Compound	Space group	Case	experimental value	Method	Result
C4H10N2O4	P2_12_12_1	-	optical gap = 5.1 eV (single crystal, UV-vis absorbance and diffuse reflectance edge)	HSE06+D3(BJ)	calculated direct gap Eg,dir 6.713 eV
Al4CdP4Se	R3m	-	-	PBE0-1/3	calculated direct gap Eg,dir 4.388 eV
Tl2SeCl4Br2	I4/mmm	-	-	HSE	calculated direct gap Eg,dir 3.213 eV
BiAuTe	C2/c	-	-	HSE12	calculated direct gap Eg,dir 0.993 eV
InHg2LiSe2S2	P-4	(001) biaxial strain, ε = +1%	-	HSE	calculated direct gap Eg,dir 1.535 eV
Ga2Si2Se7	C2/m	-	-	HSEsol	calculated direct gap Eg,dir 0.892 eV; hole effective mass mh* harmonically averaged over directions 0.804 mₑ
C6Cl2N4S2	P2_1/c	at 2 gigapascals	-	rVV10	calculated direct gap Eg,dir 1.016 eV
H6InGaN2F6	Cm	+1% biaxial strain in the (001) plane	-	GGA-PBEsol	calculated direct gap Eg,dir 4.793 eV